Cu2ZnGe5P8 in P-4 | HISS | HISS-predicted energy gap 0.77 eV
BeO in R3m | HISS | HISS-predicted energy gap 10.84 eV | theoretical HISS minimum direct gap minus fundamental gap 0.00 eV; vs measured: BeO (P63mc): band gap = 10.6 eV
Na2MgSiSe4 in C2 | HISS | HISS-predicted energy gap 3.92 eV | theoretical HISS minimum direct gap minus fundamental gap 0.00 eV
Ba2HLuO5Zr in Pmc2_1 | HISS | HISS-predicted energy gap 5.26 eV | theoretical HISS minimum direct gap minus fundamental gap 0.17 eV
CuAlBr4 in Pnma | HISS | HISS-predicted energy gap 4.69 eV | theoretical HISS minimum direct gap minus fundamental gap 0.00 eV; vs measured: CuAlBr4 (P-42c): optical gap = 4.39 eV (powder, diffuse reflectance onset)
Li2O3Se2Si2 in P2 | HISS | HISS-predicted energy gap 5.30 eV | theoretical HISS minimum direct gap minus fundamental gap 0.06 eV
La4O7Se3Si2 in I4_1/amd | HISS | HISS-predicted energy gap 3.72 eV | theoretical HISS minimum direct gap minus fundamental gap 0.03 eV
Lu2O6S7Th2Zn6 in Amm2 | HISS | HISS-predicted energy gap 3.72 eV | theoretical HISS minimum direct gap minus fundamental gap 0.00 eV
Mg2Cd15Al2Si6O32 in P-1 | HISS | HISS-predicted energy gap 4.04 eV | theoretical HISS minimum direct gap minus fundamental gap 0.00 eV
CaHfLi2Mg2N4 in P-3m1 | HISS | HISS-predicted energy gap 2.45 eV | theoretical HISS minimum direct gap minus fundamental gap 0.63 eV
BaGa2Mg2N4 in P4/m | HISS | HISS-predicted energy gap 3.54 eV | theoretical HISS minimum direct gap minus fundamental gap 0.00 eV
As2CaO6 in P-31m | HISS | HISS-predicted energy gap 6.87 eV | theoretical HISS minimum direct gap minus fundamental gap 0.28 eV